First-principles data

1. Ti2PbBaO6 in I4mm: PBE+U V/N 13.1 Å^3/atom
2. HfTiS2Se2 in Cm, sheet, 1 layer: DFT-LDA (remark: doubtful) near-Fermi-level density of states (DOS, window half-width ≈ 0.2 eV) 0.102 states/eV per atom
3. Nb3HfN4(100) surface in Imm2, 6.0 Å thick film: r2SCAN meta-GGA near-Fermi-level density of states (DOS, window half-width ≈ 0.2 eV) 0.485 states/eV per atom
4. Ru3NiSi8 in Pm-3m: DFT (PBE) V/N 14.7 Å^3/atom
5. ordered W0.5Mo0.5S1.5Se0.5 in P3m1, point defect Bi_S (site 2 of 3), 16.7% Bi doping: GFN1-xTB (tight binding) calculated energy separation between the highest filled and lowest empty states 0.000 eV
6. zincblende Sn0.5Ge0.5, point defect B_Sn, site fraction 1/16: DFT-LDA (remark: doubtful) near-Fermi-level density of states (DOS, window half-width ≈ 0.4 eV) 0.120 states/eV per atom
7. MoHfC in P31m: vdW-DF near-Fermi-level density of states (DOS, window half-width ≈ 0.4 eV) 0.522 states/eV per atom
8. wurtzite InSb(11-20) surface in P6_3mc, 4.7 Å thick film: DFT (PBE) EA 3.59 eV [observed: InSb (F-43m): electron affinity = 4.59 eV]
9. TlMg2Ba(110) surface in Fm-3m, 5.4 Å thick film: PBE+D3(BJ) E_vac − EF 2.27 eV
10. ScInO3(100) surface in C2/m, 5.7 Å thick film: DFT-LDA EA 4.62 eV
11. CaLi2RbSe4 in Cm: DFT-LDA a 5.569 angstrom, cell parameter along the b axis 5.569 angstrom, lattice parameter c 11.61 angstrom
12. Si6C5Ge in Pmm2, point defect Al_Si (site 3 of 4), site fraction 1/24: DFT (PBEsol) a 3.125 angstrom, cell parameter along the b axis 9.801 angstrom, lattice parameter c 4.576 angstrom, ⟨dNN⟩ (dopant site, 4-fold coordination) 2.009 angstrom, relative change in volume per atom 0.788 %
13. Sn2GeSeTe2(11-20) surface in P3m1, 6.5 Å thick film: HSE06@PBE EA 4.00 eV
14. Pd3Fe in Pmmm: MACE-MPA-0 (machine-learned potential) Voigt–Reuss–Hill shear modulus 60.17 GPa, Hill Young's modulus EH 160.9 GPa
15. SnGeSSe3 in Cm: PBE+D3(BJ) V/N 23.1 Å^3/atom
16. CsCl-type OsZr(110) surface, 11.6 Å thick film: PET-MAD-S 1.6 (machine-learned potential) γ_surf 2.61 J m-2
17. ordered YSc1.5Al1.5N4 in Pmm2: DFT (PBE) conduction-band effective mass 0.34 m0
18. Cd2La3Ca3 in R-3m: SevenNet-l3i5 (machine-learned potential) Voigt–Reuss–Hill shear modulus 11.19 GPa, Hill Young's modulus EH 29.04 GPa, elastic constant C11 43.34 GPa, elastic constant C12 17.54 GPa, elastic constant C13 12.86 GPa, elastic constant C33 41.97 GPa
19. Ga2Zn2K(100) surface in P4/nmm, 6.7 Å thick film: DFT (PBE) near-Fermi-level density of states (DOS, window half-width ≈ 0.2 eV) 0.520 states/eV per atom
20. HfSSe in P3m1, atomically thin sheet, thickness of 3 layers: HSE06@PBE EA 4.70 eV
21. Heusler AlRu2Ti in Fm-3m, point defect Li_Ru, site fraction 1/16: DFT (PBEsol) a 6.027 angstrom, ⟨dNN⟩ (dopant site, 8-fold coordination) 2.646 angstrom, relative change in volume per atom 0.162 %
22. strontiofluorite (SrF2): HSE06@PBE calculated band gap 9.03 eV
23. ZnSiN2 in R3m: GLLB-SC conduction-band effective mass 0.25 m0
24. Sc, (111) slab, ca. 8 Å thick: MS2 near-Fermi-level density of states (DOS, window half-width ≈ 0.2 eV) 1.984 states/eV per atom
25. diamond cubic Si(001) surface in Fd-3m, 10.9 Å slab, dangling bonds saturated with H: HSE06@PBE calculated band gap 1.82 eV [observed: bulk Si (diamond cubic, Fd-3m): band gap = 1.17 eV (0 K, literature experimental gap versus temperature)]
26. zinc-blende CdSe in F-43m: B3LYP calculated band gap 1.89 eV [observed: band gap = 1.71 eV (zinc blende)]
27. Pd2SrAs2 in I4/mmm: r2SCAN meta-GGA calculated band gap 0.00 eV [observed: band gap = 0 eV (a metal, no gap)]
28. zinc-blende CdTe in F-43m: Stillinger-Weber (force field) V/N 34.0 Å^3/atom [observed: volume = 34.01 Å³/atom (diffraction)]
29. TiNbO4 in I-4m2, (100) surface, 3.9 Å film: DFT (PBE) average nearest-neighbor distance 1.885 angstrom, slab thickness d between the centres of the outermost atoms 2.353 angstrom, minimum interatomic distance 1.807 angstrom
30. CrB4(110) surface in Immm, 4.9 Å thick film: DFT (PBEsol) (remark: doubtful) near-Fermi-level density of states (DOS, window half-width ≈ 0.2 eV) 0.507 states/eV per atom
31. LuYMg8Rb2Sb8 in C2/m: DFT (PBEsol) calculated density 4.594 g cm⁻³, average nearest-neighbor distance 2.907 angstrom, a 15.22 angstrom, cell parameter along the b axis 9.316 angstrom, lattice parameter c 11.07 angstrom, lattice parameter β (conventional cell) 132.4 degrees
32. Al3CuAg in P3m1: DFT (PBE) a 4.256 angstrom, lattice parameter c 5.272 angstrom, calculated density 5.066 g cm⁻³, average nearest-neighbor distance 2.528 angstrom, minimum interatomic distance 2.484 angstrom